According to vdW-DF3-opt2, Li5PSe in P4/mmm (remark: doubtful) has a harmonic mean of the directional hole effective masses of 0.463 m0. According to DFT-PBEsol, Al2Ti5C3 MAX phase (-1% [11-20] uniaxial strain) has an average volume per atom of 12.8 Å^3/atom. At the DFT-PBEsol level, La2TiZnAs2O2 in P-4m2 (on the lattice of La2TiZnSb2O2) shows a DOS near E_F (about ±0.2 eV) of 0.626 states/eV per atom. At the rev-vdW-DF2 level, trigonal In3Se2S in P3m1 (P = 3 GPa) shows a shear modulus (VRH average) of 20.28 GPa, a Young's modulus (Voigt–Reuss–Hill average) of 53.15 GPa, a C11 of 79.95 GPa, a C12 of 33.95 GPa and a C13 of 30.55 GPa. At the PBEsol+D3(BJ) level, triclinic C4H12F4O2Se2Sn2 in P-1 shows a theoretical E_g of 3.64 eV. At the r²SCAN+D3(BJ) level, 3R-MoSe2 in R3m shows a theoretical E_g^dir of 1.563 eV. In experiments on MoSe2 (P63/mmc), the smallest direct gap is 1.47 eV (single crystal, optical absorption). According to DFT (r2SCAN), Sc3Al2N5 in I-4m2 (on the lattice of Sc3Ga2N5) has a harmonic mean of the directional hole effective masses of 1.904 m0. According to hybrid DFT (HSE06), tetragonal BiPd3 in I4/mmm has a formation energy of -0.43 eV/atom. At the DFT (LDA) level, cubic PtCe in Pm-3m shows a DOS near E_F (about ±0.2 eV) of 3.197 states/eV per atom, a Fermi velocity averaged over the Fermi surface of 1.812 10⁵ m/s, a spin polarisation in the vicinity of the Fermi level of 47.72 % and a maximum site-projected spin moment of 0.544 Bohr magnetons. According to mBEEF, orthorhombic Al2In2PAs3 in Cmmm (P = 8 GPa) has a theoretical E_g of 0.00 eV. According to hybrid DFT (HSE06), tetragonal Ni5Co3 in P4/mmm has a DOS near E_F (about ±0.2 eV) of 0.328 states/eV per atom, a spin polarisation in the vicinity of the Fermi level of -39.69 % and a maximum site-projected spin moment of 2.108 Bohr magnetons. At the DFT (r2SCAN) level, hexagonal UAg2F6 in P-62m (remark: doubtful) shows a lowest optical phonon frequency at Γ (imaginary shown as negative) of 31.14 cm⁻¹. At the WC level, tetragonal NiCu4Pt2Rh in I4/mmm shows a DOS near E_F (about ±0.2 eV) of 1.443 states/eV per atom. At the HISS level, tetragonal PbTiO3 in P4mm shows a theoretical E_g of 3.81 eV. According to MACE-MPA-0 (machine-learned potential), tetragonal Hf2Ge in I4/mcm (+0.5% [001] uniaxial strain) has a strain energy of 0.281 meV per atom and an axial stress under uniaxial loading (tensile positive) of 0.926 GPa. At the DFT (LDA) level, tetragonal MnMgSe2 in P-4m2 (+2% (001) biaxial strain) shows an electron effective mass m* of 2.79 m0. At the TASK level, tetragonal CTe2 in P42/mnm (remark: doubtful) shows an electron effective mass m* of 1.06 m0. According to DFT-PBEsol, orthorhombic Co3SrO4 in Cmmm has a lowest optical phonon frequency at Γ (imaginary shown as negative) of 104.8 cm⁻¹. According to SevenNet-0 (machine-learned potential), Y2Pd6In in P-3m1 has a bulk modulus B_0 of 101 GPa. At the DFT (r2SCAN) level, monoclinic AlGaN2 in Cm (+1.5% equibiaxial strain in (100), other strain components zero) shows a harmonic mean of the directional hole effective masses of 0.561 m0, a strain energy of 7.465 meV per atom and an average in-plane normal stress (+ tensile, − compressive) of 7.342 GPa. According to hybrid DFT (HSE06), MgCd2HgS4 in I-42m has an average volume per atom of 24.9 Å^3/atom. According to DFT-PBEsol, tetragonal CuUP2 in I4/mmm (+4.5% equibiaxial strain in (001), other strain components zero) has an avg. NN distance r_NN of 2.601 angstrom, a smallest first-neighbour distance of copper of 2.438 angstrom and a first-shell Cu bond distance (max.) of 2.751 angstrom. According to mBJ, rhombohedral Hg2Mg2SSe3 in R3m has a theoretical E_g of 0.96 eV. According to HISS, monoclinic Ni5S in C2/m (remark: doubtful: a missing or small moment may come from starting with too little spin, or none) has an average volume per atom of 10.5 Å^3/atom. According to DFT-PBEsol, MgHg3SeSTe2 in Cm has a formation energy of -0.40 eV/atom. At the rVV10 level, orthorhombic C6H10N2O4 in Ibam (P = 6 GPa) shows a theoretical E_g of 1.27 eV. At the DFT (LDA) level, orthorhombic IrMnO4 in Pmc21 (remark: doubtful: it includes the strain energy of another functional's geometry) shows a formation energy of -1.28 eV/atom. At the DFT (r2SCAN) level, Cs4Tl4Te4SeS in P-1 (-2.25% biaxial strain in the (001) plane) shows a strain energy of 3.152 meV per atom and an average in-plane normal stress (+ tensile, − compressive) of -0.503 GPa. According to DFT (LDA), hexagonal GaCdSc in P-6m2 (lattice fixed to that of ScAgGa) has a DOS near E_F (about ±0.2 eV) of 0.642 states/eV per atom and a Fermi velocity averaged over the Fermi surface of 4.621 10⁵ m/s. According to rigid-ion Morse (force field), monoclinic Ni4CaSr3O8 in Pm has an average volume per atom of 12.8 Å^3/atom. At the optPBE-vdW level, tetragonal AgIr5 in P4/mmm (lattice fixed to that of Ir5Cu) shows a bulk modulus B_0 of 353 GPa. According to HSE12s, orthorhombic Co5IrSc6 in Cmmm has a net magnetization of 0.14 μB per atom.